formula; symmetry; system; method; remark; result; measured
Al2CdSc4Mg; R-3m, no. 166; biaxial ε_∥ = -3%, (10-10) plane; revPBE; -; electronic DOS in a window of about ±0.2 eV centered on the Fermi energy 0.701 states/eV per atom; -
AuSr2SbS4; Pmmm, no. 47; at 1.5 gigapascals; DFT-PBE; -; electronic DOS in a window of about ±0.2 eV centered on the Fermi energy 0.104 states/eV per atom; -
Sr2HfTaO6; I4/m; -; AM05; -; electronic DOS in a window of about ±0.2 eV centered on the Fermi energy 0.207 states/eV per atom; -
Mn2SrAs2; P-3m1, no. 164; biaxial ε_∥ = +1%, (0001) plane; DFT (LDA); not the ground state; "electronic DOS in a window of about ±0.2 eV centered on the Fermi energy 0.806 states/eV per atom; spin polarization ratio near the Fermi energy -0.44 %; highest spin moment of any atom 2.202 μ_B"; unstrained Mn2SrAs2 (trigonal CaAl2Si2-type, P-3m1): ordered moment 3.6 μB (for Mn, neutron diffraction)